| formula | symmetry | theory | result | experiment |
|---|---|---|---|---|
| nickeline (NiAs) | - | PBEsol | lattice parameter a 3.602 Å; lattice parameter c 4.943 Å; mass per unit volume 7.989 g/cc; nearest-neighbor distance averaged over all atoms 2.419 Å; shortest As–neighbor distance in the first coordination shell 2.419 Å; longest center-to-vertex distance in the As coordination polyhedron 2.419 Å | a = 3.61, c = 5.03 Å (NiAs type), density = 7.8 g/cm³ (niccolite, specific gravity) |
| forsterite (Mg$_2$SiO$_4$) | Pnma | r²SCAN | lattice parameter a 10.16 Å; b-axis lattice constant 5.962 Å; lattice parameter c 4.748 Å; mass per unit volume 3.249 g/cc; nearest-neighbor distance averaged over all atoms 1.754 Å; shortest distance between magnesium and a neighbouring atom 2.042 Å | a = 10.207, b = 5.984, c = 4.754 Å (diffraction, on the paper's own axes), density = 3.22 g/cm³ (forsterite, specific gravity) |